We ran r²SCAN on Mn3SiN4 (I-42m) and found that its energy relative to competing phases is 102 meV atom⁻¹ and its density of states at the Fermi level is 0.25 per eV per atom.
We ran r²SCAN on Ba2BiCuO6 (Fm-3m) and found that its average volume per atom is 14 Å³/atom.
When Ru3Nb3Te8 (R3) is calculated with r²SCAN+rVV10, the density is 7.33 g/cm3, the energy relative to competing phases is 83 meV atom⁻¹, the cohesive energy per atom is 4.70 eV per atom and the density of states at the Fermi level is 0.61 per eV per atom.
We ran r²SCAN on Sr2BC2N2(CN) (P1) and found that its electronic dielectric permittivity εel (r2SCAN meta-GGA) is 4.93.
When Rb2NiMnCl6 (P4/mmm) is calculated with r²SCANh, the theoretical Eg (direct) is 3.49 eV and the density is 3.42 g/cm3.
We ran GGA-PBE on Co9Cl (P4/nmm) and found that its formation energy per atom is 0.0 eV per atom.
We ran r²SCAN on Gd6GaSn (Fm-3m) and found that its formation energy per atom is -0.4 eV per atom.
When Sc2PdAl3 (P6_3/mmc) is calculated with r²SCAN, the average volume per atom is 17 Å³/atom.
We ran r²SCAN+rVV10 on PbYCl5 (P6_3/mmc) and found that its theoretical Eg (direct) is 3.63 eV.
When MnFe2TiO6 (R3) is calculated with r²SCAN+U, the density is 4.91 g/cm3.
When Cs3TaS4 (Pnma) is calculated with HSE, the formation energy per atom is -1.4 eV per atom.
We ran HSEsol on Li2CaSiO4 (I-42m) and found that its magnetic moment is 0.0 μ_B/atom.
When KCu2Sb2 (I4/mmm) is calculated with r²SCAN+rVV10, the magnetic moment is 0.0 μ_B/atom.
When NbIrGa (F-43m) is calculated with r²SCAN, the magnetic moment is 0.0 μ_B/atom.
We ran r²SCAN on Sc6CdZnN2 (Fm-3m) and found that its formation energy per atom is -1.1 eV per atom.
We ran r²SCAN on LuMn6GaSi5 (P4mm) and found that its density is 6.74 g/cm3, its energy relative to competing phases is 89 meV atom⁻¹, its cohesive energy per atom is 4.18 eV per atom and its density of states at the Fermi level is 0.45 per eV per atom.
When CsVCl6 (C2/c) is calculated with GGA-PBE, the formation energy per atom is -1.3 eV per atom.
When CsTlWO4 (Pnma) is calculated with the Bethe-Salpeter equation (on r²SCAN's bands), the S1 exciton binding energy (BSE) is 1.174 eV, the offset above S1 of the lowest singlet exciton that is not optically dark is 71 meV and the singlet–triplet energy gap ΔEST is 302.8 meV.
We ran PBEsol+U+V (U and V by linear response) on K2NiF5 (P4/mmm) (element: Ni) and found that its PBEsol+U+V band gap is 2.72 eV.
When Hf5Co4Te2 (I4/mmm) is calculated with r²SCAN+rVV10 (remark: the magnetic order is undecided), the magnetic moment is 0.4 μ_B/atom.
We ran HSE on SrZnSbH (P6_3mc) and found that its theoretical VBM–CBM gap is 1.7 eV.
When TiMn2Ge2 (I4/mmm) is calculated with GGA-PBE, the density is 6.74 g/cm3, the energy relative to competing phases is 184 meV atom⁻¹, the cohesive energy per atom is 4.29 eV per atom and the density of states at the Fermi level is 0.55 per eV per atom.
We ran r²SCAN+U on LiBeMoO3 (Pc) and found that its formation energy per atom is -2.3 eV per atom.
We ran r²SCAN+rVV10 on zinc-blende AlP (F-43m) and found that its density is 2.35 g/cm3, its energy relative to competing phases is -561 meV atom⁻¹ and its cohesive energy per atom is 4.37 eV per atom. As measured, it has a density of 2.4 g/cm³ (cubic, 300 K) and a cohesive energy of 4.26 eV per atom (bulk 3D crystal).
When orthorhombic CuGeO3 is calculated with constrained RPA (on PBEsol's bands without spin), the ratio (cost of electron transfer between two ions)/(orbital broadening by hopping) is 2.46, the U/W for the frontier d manifold in the constrained random-phase approximation is 2.71 and the constrained-RPA on-site interaction U for the frontier d manifold is 3.1 eV.
When double perovskite Cs2AgAsCl6 is calculated with r²SCAN+rVV10, the average volume per atom is 28 Å³/atom.
We ran GGA-PBE on Sr2MnPtO6 (I4/m) and found that its average volume per atom is 12 Å³/atom.
When LaCeFe2O6 (Pmc21) is calculated with r²SCAN+U, the largest atomic magnetic moment is 3.93 Bohr magnetons and the saturation magnetization is 0.10 T.
We ran r²SCAN on 2H-NbS2 (remark: the magnetic order is undecided) and found that its magnetic moment is 0.3 μ_B/atom.
When LaCrTeO6 (P-31c) is calculated with a learned potential, quasi-harmonic to first order, on a structure that the potential relaxed and DFT didn't, the thermal expansion coefficient along the c axis at 300 K from a machine-learned potential is 1.6 ×10⁻⁶ K⁻¹.
We ran r²SCAN on CaCuSnF (P4/nmm) and found that its magnetic moment is 0.0 μ_B/atom.
We ran r²SCAN on Ba (Im-3m) and found that its average volume per atom is 65 Å³/atom. Experimentally, Ba (Im-3m) has a volume of 63.44 Å³/atom (300 K, diffraction).